In2AsP (P2_1/m) | PBE+D3(BJ) | computed electronic band gap: 0.00 eV
Pb2SSe (R-3m), at 0.5 GPa | DFT-PBE | computed electronic band gap: 0.18 eV; vs measured: PbS0.5Se0.5 (alloy, Fm-3m) at ambient pressure: band gap 0.33 eV (300 K)
LiCuBr2, sheet, in-plane uniaxial ε = +1%, ⊥ shortest lattice translation, other dimensions kept constant | HSE06+D3(BJ) | computed electronic band gap: 4.04 eV
Mg3HgSeTe3 (R3m) | PBEsol0 | computed electronic band gap: 2.17 eV
PbAs2S2Te2 (R-3m) | hybrid DFT (HSE06) | computed electronic band gap: 0.77 eV
berndtite (tin(IV) sulfide) (P-3m1) | GW (G0W0@PBE) | computed electronic band gap: 2.07 eV; vs measured: band gap 2.1 eV (n-type)
Al2O3 (C2/m), on the lattice of Ga2O3 | DFT-PBEsol | computed electronic band gap: 3.33 eV; vs measured: unstrained Al2O3 (θ, C2/m): band gap 7.4 eV
Li4Ru3NiO8 (R-3m) | DFT (LDA) | computed electronic band gap: 0.00 eV
Ga2NP (P3m1), biaxial ε∥ = +1.5%, (0001) plane | r2SCAN+rVV10 | computed electronic band gap: 0.00 eV
Al2PAs (P3m1), uniaxial strain ε = -2% along [0001] | DFT-PBEsol | computed electronic band gap: 1.54 eV
AgIn2Sn2 (Fmm2), at 4 GPa | DFT-PBEsol | computed electronic band gap: 0.00 eV
In4Ga4P5As3 (Cm), [010] axis strained by +1.6%, remaining dimensions unchanged | hybrid DFT (HSE06) | computed electronic band gap: 0.95 eV